Calculated properties

r2SCAN predicts that Nb2CP (P63/mmc) (remark: without LO-TO splitting) has an ω_max(Γ) of 600 cm-1. r2SCAN predicts that Zn11Ca (I41/amd) (remark: without LO-TO splitting) has an ω_max(Γ) of 232 cm-1. r2SCAN+U gives CoF2 (cobalt(II) fluoride) (Pa-3) (remark: without LO-TO splitting) an ω_max(Γ) of 450 cm-1. r2SCAN gives RbBa2N15 (P2/c) (remark: without LO-TO splitting) an ω_max(Γ) of 2184 cm-1. r2SCAN+U+rVV10 predicts that Cr2Cs3Cl9 (P63/mmc) (remark: without LO-TO splitting) has an ω_max(Γ) of 365 cm-1. r2SCAN+rVV10 predicts that Mg2P2Se6 (R-3) (remark: without LO-TO splitting) has an ω_max(Γ) of 495 cm-1. r2SCAN predicts that Li3BS3 (lithium orthothioborate) (Pnma) (remark: without LO-TO splitting) has an ω_max(Γ) of 860 cm-1. r2SCAN gives GaNa2KO3 (Pnma) (remark: without LO-TO splitting) an ω_max(Γ) of 750 cm-1. r2SCAN+rVV10 predicts that SnCa4Te5 (I4/mmm) (remark: without LO-TO splitting) has an ω_max(Γ) of 190 cm-1. r2SCAN gives Y6TaO12 (R-3) (remark: without LO-TO splitting) an ω_max(Γ) of 766 cm-1. r2SCAN gives Cu3TeS3Cl (R3m) (remark: without LO-TO splitting) an ω_max(Γ) of 353 cm-1. In experiments on it, the highest zone-centre phonon is 359 cm⁻¹ (powder, Raman). r2SCAN predicts that LaGe3 (R-3m) (remark: has imaginary modes; without LO-TO splitting) has an ω_max(Γ) of 218 cm-1.